Calculated properties

| compound | symmetry | case | theory | remark | result | lab value |
|---|---|---|---|---|---|---|
| monoclinic LaPd2Sn2 | C2/m, monoclinic | - | vdW-DF-C09 | - | volume 22.8 Å³/atom | - |
| tetragonal Zr4FeAg | P4/mcc, tetragonal | - | TASK | - | calculated band gap 0.00 eV | - |
| chalcopyrite ZnSiP2 | I-42d | Br substituting for P, 1 in 16 | r²SCAN | - | calculated widest gap near the Fermi level 0.853 eV; calculated gap between filled and empty levels 0.330 eV | ZnSiP2 (chalcopyrite, I-42d): band gap 2.1 eV (earlier experiments on single crystals) |
| CaZn2P2 | P-3m1 | Te substituting for P, 1 in 12 | MACE-MPA-0 (machine-learned potential) | - | substitution energy 0.35 eV | - |
| tetragonal Sc5CSe4 | I4/m, tetragonal | neutral Sc-site vacancy (6-fold site), 30 atoms per supercell | BEEF-vdW | - | density of states within about 0.4 eV of the Fermi level 0.455 states/eV per atom | - |
| rhombohedral Ba2LaTaO6 | R-3, rhombohedral | Eu substituting for La, site fraction 1/4 | r²SCAN | doubtful: the cell isn't fully relaxed | net spin moment of the cell 6 μB; largest spin moment on one atom 5.922 μB | - |
| orthorhombic Ni5SnAs2 | Immm, orthorhombic | - | WC | - | density of states within about 0.2 eV of the Fermi level 0.695 states/eV per atom | - |
| tetragonal ordered Hf2.5Ti0.5Ni2Zn | I4/mmm, tetragonal | - | r²SCAN | - | volume 16.0 Å³/atom | - |
| orthorhombic NbCoGe | Pnma, orthorhombic | (010) slab, 3.7 Å thick | r²SCAN+rVV10 | - | density of states within about 0.2 eV of the Fermi level 0.956 states/eV per atom | - |
| NbW3Mo2C3 | P3m1 | neutral W vacancy (site 3 of 3), 36-atom cell | r²SCAN+SOC | - | density of states within about 0.4 eV of the Fermi level 0.420 states/eV per atom | - |
| orthorhombic MoIr2Co | Ama2, orthorhombic | - | PBEsol | - | density of states within about 0.4 eV of the Fermi level 0.795 states/eV per atom | - |
| Fe7GaAl4 | P-3m1 | (10-10) surface, 3.5 Å film | HISS | doubtful: it includes the strain energy of another functional's geometry | surface energy 1.88 J/m2 | - |
| monoclinic PbGe3Si4C4Sn4 | C2, monoclinic | - | r²SCAN | - | density 5.893 g/cm³; mean distance to the nearest neighbour 2.149 Å; lattice constant a 7.523 Å; lattice constant b 10.49 Å; lattice constant c 7.581 Å; β of the conventional cell 92.30 ° | - |
| monoclinic ordered Hf0.5Ti0.5MoN2 | C2/m, monoclinic | (010) slab, 5.8 Å thick | r²SCAN+rVV10 | - | calculated band gap 0.00 eV | - |
| monoclinic ordered AgInTe1.5Se0.5 | Pc, monoclinic | - | r²SCAN | - | calculated band gap 0.63 eV | - |
| orthorhombic PtAg2Hg2Cu3 | Pmmm, orthorhombic | - | PBEsol | - | calculated band gap 0.00 eV | - |
| orthorhombic Bi2O3 (bismuth oxide) | Pbcn, orthorhombic | (010) slab, 10.4 Å thick | HISS | - | calculated smallest direct gap 4.063 eV | bulk Bi2O3 (β, tetragonal, P-421c): band gap 2.58 eV |
| tetragonal Pb3Sn2S4Se | I4mm, tetragonal | (100) slab, 4.2 Å thick | HSE06 | - | ionization energy 5.15 eV | - |
| hexagonal Zr4C2SbS | P-6m2, hexagonal | - | PBEsol | - | bulk modulus 162 GPa | - |
| monoclinic Ga3AlN3As | Pm, monoclinic | neutral interstitial As, 32 atoms per supercell | r²SCAN+D4 | - | density of states within about 0.4 eV of the Fermi level 0.104 states/eV per atom | - |
| hexagonal Nb4AlC3 | P63/mmc, hexagonal | - | optB86b-vdW | - | density of states within about 0.4 eV of the Fermi level 0.318 states/eV per atom | - |
| monoclinic Mg3VO4 | P2/c, monoclinic | neutral O-site vacancy (next to 4 Mg and 2 V), 32 atoms per supercell | GW (G0W0 from r²SCAN) | - | calculated widest gap near the Fermi level 3.222 eV; calculated gap between filled and empty levels 3.222 eV | - |
| monoclinic Na2Li2RuO4 | C2/m, monoclinic | Pt substituting for Li, site fraction 1/6 | r²SCANh | not the ground state | calculated gap between filled and empty levels 0.692 eV; net spin moment of the cell 7 μB; largest spin moment on one atom 1.583 μB | - |
| hexagonal La2PdAgGe2 | P-6m2, hexagonal | neutral N interstitial, 24 atoms per supercell | r²SCAN+SOC | - | density of states within about 0.4 eV of the Fermi level 0.542 states/eV per atom | - |
| rhombohedral ordered Cd0.5Zn0.5O | R3m, rhombohedral | Se substituting for O (next to 3 Cd and 1 Zn), site fraction 1/16 | HSE06 | - | calculated widest gap near the Fermi level 0.527 eV; calculated gap between filled and empty levels 0.527 eV | - |
| tetragonal Ag4Zn5Al | P4/mmm, tetragonal | (110) slab, 7.9 Å thick | HISS | - | work function 4.28 eV | - |
| hexagonal Zr4InC2S | P-6m2, hexagonal | (11-20) slab, 6.7 Å thick | HSE06 | - | density of states within about 0.2 eV of the Fermi level 0.392 states/eV per atom | - |
| NbW2SnS8 | P3m1 | neutral S vacancy (site 1 of 8), 36-atom cell | r²SCAN | - | density of states within about 0.4 eV of the Fermi level 0.259 states/eV per atom | - |
| rhombohedral La8P3Se5 | R-3m, rhombohedral | - | PBEsol | - | density of states within about 0.4 eV of the Fermi level 0.432 states/eV per atom | - |
| monoclinic ordered In0.375Ga0.5Al0.125Sb | Cm, monoclinic | neutral Ga-site vacancy (site 1 of 4), 48-atom supercell, referenced to the pure elements | LDA | doubtful: it includes the strain energy of another functional's geometry | formation energy 2.45 eV | - |
| monoclinic In2BP2As | Cm, monoclinic | - | PET-OMat-S (machine-learned potential) | - | volume 21.4 Å³/atom | - |
| trigonal CoAl5 | P3m1, trigonal | - | PBEsol | - | density of states within about 0.4 eV of the Fermi level 0.494 states/eV per atom; spin polarisation near the Fermi level -10.60 %; largest spin moment on one atom 0.520 μB | - |